Calculated properties

[PBE] Hf4ZrCN4 (#160): formation enthalpy = -1.63 eV per atom
[PBEsol] ThFe2 (#227), hafnium at the thorium position, 25% Hf: density of electronic states g(E) within roughly 0.4 eV on either side of the Fermi level = 1.238 states/eV per atom, spin polarisation near the Fermi level = -44.16 %, total spin moment per cell = 11.8 Bohr magnetons, largest atomic spin magnetic moment = 1.734 Bohr magnetons
[PBE+D3(BJ)] NbVW2S7Se (#6) (remark: doubtful): density of electronic states g(E) within roughly 0.4 eV on either side of the Fermi level = 0.462 states/eV per atom
[PBE+D3(BJ)] TaWS2Se2 (#187), neutral missing selenium atom, 24-atom cell (remark: doubtful): density of electronic states g(E) within roughly 0.4 eV on either side of the Fermi level = 0.332 states/eV per atom
[PBE] thenardite (Na2SO4), (001) surface, 12.5 Å film: mean nearest-neighbour (NN) spacing = 1.747 angstrom, extent of the slab's atomic coordinates along the surface normal = 11.11 angstrom, shortest interatomic contact = 1.496 angstrom
[LDA] ZnSnSb2 (11-20) surface (#160), 8.9 Å film: surface formation energy = 0.62 J/m²
[PBEsol] NiTeSe (11-20) surface (#156), 9.2 Å film: surface formation energy = 0.77 J/m²
[PBEsol] Mg2SSe (110) surface (#123), 5.3 Å film: surface formation energy = 0.37 J/m²
[rev-vdW-DF2] TaWMo (P3m1), (11-20) surface, 9.1 Å film: density of electronic states g(E) within roughly 0.2 eV on either side of the Fermi level = 0.726 states/eV per atom
[PBEsol] Ti2CoPtSi2 (010) surface (#11), 5.6 Å film: WF = 4.64 eV
[PBE] Na5SrCaP3 (100) surface (#119), 9.9 Å film: mean nearest-neighbour (NN) spacing = 2.912 angstrom, extent of the slab's atomic coordinates along the surface normal = 11.29 angstrom, shortest interatomic contact = 2.800 angstrom
[PBE] SnSiS2Se2, sheet (remark: doubtful): VBM depth below vacuum = 6.04 eV
[PBEsol] In (I4/mmm): average volume per atom = 25.5 Å³ per atom; vs experiment: volume 26.14 Å³/atom (diffraction)
[r2SCAN+rVV10] HfTiSn2S5Se3 (#6): density of electronic states g(E) within roughly 0.4 eV on either side of the Fermi level = 0.174 states/eV per atom
[LDA] In2GaAs3 (100) surface (#44), 8.4 Å film: VBM depth below vacuum = 4.98 eV
[vdW-DF-C09] hexagonal close-packed Ni (0001) surface, 8.0 Å film: magnetic moment per atom = 0.65 Bohr magnetons per atom
[SevenNet-0 (machine-learned potential)] PdNiSi2 (#31) (remark: doubtful: it relaxed to a cell whose proportions differ from the given one's by over 8%): softest optical mode frequency at q = 0 (negative if unstable) = 82.95 cm-1
[PBEsol] fergusonite YNbO4 (C2/c), N substituting for O (3-fold site), 6.25% N: total spin moment per cell = 1 Bohr magnetons, largest atomic spin magnetic moment = 0.502 Bohr magnetons
[PET-OMat-S (machine-learned potential)] TiTaSiGe (#59): bulk modulus = 144 GPa
[PBE] ilmenite-type MgTiO3 (11-20) surface, 10.1 Å film (remark: doubtful: it includes the strain energy of another functional's geometry): surface formation energy = 1.24 J/m²
[spline MEAM (force field)] body-centered cubic Mo (111) surface, 6.4 Å film: surface formation energy = 3.22 J/m²; vs experiment: Mo (bcc, Im-3m): mean surface energy 2.2 J/m²
[PBE+D3(BJ)] Mo4S4SeTe3 (P3m1), Cl substituting for S (site 3 of 4), 25% Cl: unit cell dimension a = 3.290 angstrom, lattice parameter c = 25.82 angstrom, ⟨dNN⟩ (dopant site, 3-fold coordination) = 2.557 angstrom, change in cell volume per atom = 0.973 %
[PBE+D3(BJ)] TiS2 (P-3m1): unit cell dimension a = 3.361 angstrom, lattice parameter c = 5.500 angstrom, theoretical density = 3.457 g cm⁻³, mean nearest-neighbour (NN) spacing = 2.410 angstrom, mean interlayer distance = 5.500 angstrom; vs experiment: a = 3.405, c = 5.687 Å (CdI2 type), density 3.27 g/cm³ (C6)
[PBEsol] WZrSi2 (010) surface (#26), 5.0 Å film: WF = 4.06 eV
[LDA] CsRb (Pm-3m), (110) surface, 8.1 Å film: surface formation energy = 0.21 J/m²
[PET-OMat-S (machine-learned potential)] LaAsO3 (001) surface (#11), 6.1 Å film: surface formation energy = 0.37 J/m²
[PBE] Be2ZnCd3Te6 (#1): directionally averaged hole effective mass (harmonic mean) = 0.241 m0
[HSE06@PBE] InSi2TaO8 (#119), neutral oxygen interstitial, 36-atom cell: calculated largest energy gap near the Fermi level = 5.111 eV, calculated E_LUMO − E_HOMO = 5.111 eV
[PBEsol] beta-Si3N4 (#176): calculated energy gap = 4.18 eV; vs experiment: Si3N4 (amorphous): band gap 5.0 eV (298 K)
[PBE+D3(BJ)] InGaS2 (#160), ultrathin sheet, 2 layers: energy of cleavage = 0.30 J/m²
[AM05] LiNiAl2 (#225): density of electronic states g(E) within roughly 0.4 eV on either side of the Fermi level = 0.249 states/eV per atom
[r2SCAN] SiC (#139), nitrogen at the carbon position, under +2% of biaxial strain in the (001) plane, 1 in 16 (remark: doubtful: it includes the strain energy of another functional's geometry): substitutional energy = -1.85 eV